Simulation summary

PBEsol gives tetragonal Ba<sub>2</sub>InO<sub>3</sub>F [P4/nmm, no. 129] ((001)-plane biaxial strain: +2%, cell clamped out of plane) (remark: without LO-TO splitting) a highest phonon wavenumber at q = 0 (without LO–TO splitting) of 547 1/cm.
r2SCAN predicts that tetragonal Y<sub>2</sub>N [I4<sub>1</sub>/amd, no. 141] (remark: without LO-TO splitting) has a highest phonon wavenumber at q = 0 (without LO–TO splitting) of 364 1/cm.
HSE06 predicts that Ni2Zn2Ge [P-3m1] (remark: without LO-TO splitting) has a highest phonon wavenumber at q = 0 (without LO–TO splitting) of 263 1/cm.
SevenNet-0 (machine-learned potential) gives orthorhombic K<sub>2</sub>PdSe<sub>2</sub> [Cmc2<sub>1</sub>, no. 36] (remark: without LO-TO splitting) a highest phonon wavenumber at q = 0 (without LO–TO splitting) of 191 1/cm.
r2SCAN gives trigonal Pb<sub>2</sub>SnSe<sub>2</sub>Te [P-3m1, no. 164] (+3% (10-10) biaxial strain) (remark: without LO-TO splitting) a highest phonon wavenumber at q = 0 (without LO–TO splitting) of 136 1/cm.
r2SCAN gives monoclinic ordered Ga<sub>1.5</sub>Al<sub>0.5</sub>NP [Cm, no. 8] (remark: without LO-TO splitting) a highest phonon wavenumber at q = 0 (without LO–TO splitting) of 571 1/cm.
r2SCAN predicts that 2H-indium arsenide (uniaxial strain ∥ [11-20]: +1%) (remark: without LO-TO splitting) has a highest phonon wavenumber at q = 0 (without LO–TO splitting) of 211 1/cm. In the lab, InAs (P63mc) shows a highest zone-centre phonon of 217.2 cm⁻¹ (nanostructure, 78 K, Raman scattering).
PBEsol predicts that monoclinic GeTaSi<sub>2</sub>C<sub>3</sub>Sn [Cm, no. 8] (remark: without LO-TO splitting) has a highest phonon wavenumber at q = 0 (without LO–TO splitting) of 773 1/cm.
LDA predicts that orthorhombic sulfur [Cmme, no. 67] (P = 2 GPa) (remark: without LO-TO splitting) has a highest phonon wavenumber at q = 0 (without LO–TO splitting) of 730 1/cm. In experiments on S (orthorhombic (rhombic), Fddd) at ambient pressure, the highest zone-centre phonon is 473 cm⁻¹ (polycrystal, 300 K, Raman-active Ag internal mode, Raman scattering).
PBEsol predicts that monoclinic ordered Sc<sub>0.5</sub>In<sub>0.5</sub>N [C2/m, no. 12] (remark: without LO-TO splitting) has a highest phonon wavenumber at q = 0 (without LO–TO splitting) of 583 1/cm.
rigid-ion Morse (force field) predicts that rock-salt zinc oxide [Fm-3m, no. 225] (uniaxial strain ∥ [001]: +0.5%) (remark: without LO-TO splitting) has a highest phonon wavenumber at q = 0 (without LO–TO splitting) of 337 1/cm. When ZnO (P63mc) is measured, the highest zone-centre phonon is 552 cm⁻¹ (the silent B1 mode, at 10 K, by inelastic neutron scattering, on a single crystal).
PBEsol predicts that orthorhombic ordered Ba<sub>0.75</sub>Ca<sub>0.25</sub> [Cmmm, no. 65] (remark: without LO-TO splitting) has a highest phonon wavenumber at q = 0 (without LO–TO splitting) of 117 1/cm.
MACE-MPA-0+D3(BJ) (machine-learned potential) gives NaBa2SbO [P4/mmm] (remark: without LO-TO splitting) a highest phonon wavenumber at q = 0 (without LO–TO splitting) of 232 1/cm.
PBEsol gives KInO2 [P-3m1] (remark: without LO-TO splitting) a highest phonon wavenumber at q = 0 (without LO–TO splitting) of 469 1/cm.
r2SCAN predicts that wulfenite (lead molybdate) (P = 3 GPa) (remark: without LO-TO splitting) has a highest phonon wavenumber at q = 0 (without LO–TO splitting) of 890 1/cm. In the lab, PbMoO4 (tetragonal wulfenite, I41/a) at ambient pressure shows a highest zone-centre phonon of 876 cm⁻¹ (powder, Raman spectroscopy).
LDA predicts that cubic AgPtSb [F-43m, no. 216] (remark: without LO-TO splitting) has a highest phonon wavenumber at q = 0 (without LO–TO splitting) of 165 1/cm.